Calculated properties

Q: What does r²SCAN give for LaSc<sub>2</sub>Ga<sub>2</sub> in I4/mmm?
A: The lattice constant a is 4.439 Å, the lattice constant c is 12.29 Å, the density is 5.052 g/cm³ and the mean distance to the nearest neighbour is 2.830 Å.

Q: What does r²SCAN give for HfS<sub>2</sub> in Fd-3m?
A: The lattice constant a is 10.36 Å, the density is 5.801 g/cm³ and the mean distance to the nearest neighbour is 2.549 Å.
In experiments on HfS2 (P-3m1), the density is 6.03 g/cm³.

Task: estimate the r²SCAN result for Ag<sub>2</sub>ZnSnTe<sub>4</sub> in I-4 (+0.75% (001) biaxial strain).
Answer: lattice constant a 6.477 Å, lattice constant c 12.33 Å, density 5.842 g/cm³, mean distance to the nearest neighbour 2.708 Å, shortest distance from Te to its first shell of neighbours 2.655 Å and longest distance from Te to its first shell of neighbours 2.806 Å

Q: What does r²SCAN give for YPdIn in P-62m?
A: The lattice constant a is 7.698 Å, the lattice constant c is 3.815 Å, the density is 7.891 g/cm³ and the mean distance to the nearest neighbour is 2.874 Å.
In experiments on it, a = 7.649, c = 3.819 Å (Fe2P type).

Task: estimate the r²SCAN result for Ir<sub>2</sub>RhAl<sub>3</sub> in Cmmm.
Answer: lattice constant a 4.226 Å, lattice constant b 12.68 Å, lattice constant c 2.988 Å, density 11.79 g/cm³, mean distance to the nearest neighbour 2.582 Å and shortest distance from Ir to its first shell of neighbours 2.587 Å

Q: What does r²SCAN give for CdCN2 in R-3m?
A: The lattice constant a is 3.547 Å, the lattice constant c is 14.55 Å, the density is 4.790 g/cm³, the mean distance to the nearest neighbour is 1.514 Å, the shortest distance from N to its first shell of neighbours is 1.228 Å and the longest distance from N to its first shell of neighbours is 1.228 Å.
When it is measured, a = 3.532, c = 14.555 Å (diffraction).

Task: estimate the r²SCAN result for HfSi<sub>2</sub> in P6<sub>2</sub>22.
Answer: lattice constant a 4.939 Å, lattice constant c 6.822 Å, density 8.112 g/cm³ and mean distance to the nearest neighbour 2.666 Å
In the lab, HfSi2 (Cmcm) shows a density of 7.98 g/cm³ (theoretical density).

Task: estimate the PBEsol result for SrBiAs in Cmcm.
Answer: lattice constant a 4.515 Å, lattice constant b 18.01 Å, lattice constant c 4.355 Å, density 6.971 g/cm³ and mean distance to the nearest neighbour 2.994 Å

Q: What does r²SCAN give for Ba<sub>2</sub>AlNbO<sub>6</sub> in Fm-3m (P = 6 GPa)?
A: The lattice constant a is 7.892 Å, the density is 6.630 g/cm³, the mean distance to the nearest neighbour is 2.121 Å, the shortest distance from Al to its first shell of neighbours is 1.947 Å, the longest distance from Al to its first shell of neighbours is 1.947 Å and the change in volume is -3.133 %.

Q: What does r²SCAN give for B5N3PAs in Imm2?
A: The lattice constant a is 2.865 Å, the lattice constant b is 2.877 Å, the lattice constant c is 20.23 Å, the density is 4.022 g/cm³, the mean distance to the nearest neighbour is 1.730 Å and the shortest distance from B to its first shell of neighbours is 1.661 Å.

Task: estimate the r²SCAN result for Y<sub>3</sub>PSe<sub>2</sub> in C2/m.
Answer: lattice constant a 7.006 Å, lattice constant b 4.045 Å, lattice constant c 9.992 Å, density 5.344 g/cm³, mean distance to the nearest neighbour 2.829 Å and mean distance from P to its 6 nearest neighbours 2.781 Å

Q: What does r²SCAN give for NbMnRuIr in F-43m (+1% (111) biaxial strain)?
A: The lattice constant a is 6.248 Å, the density is 12.01 g/cm³, the mean distance to the nearest neighbour is 2.673 Å, the shortest distance from Ir to its first shell of neighbours is 2.676 Å, the longest distance from Ir to its first shell of neighbours is 2.715 Å and the strain normal to the (111) plane is -0.699 %.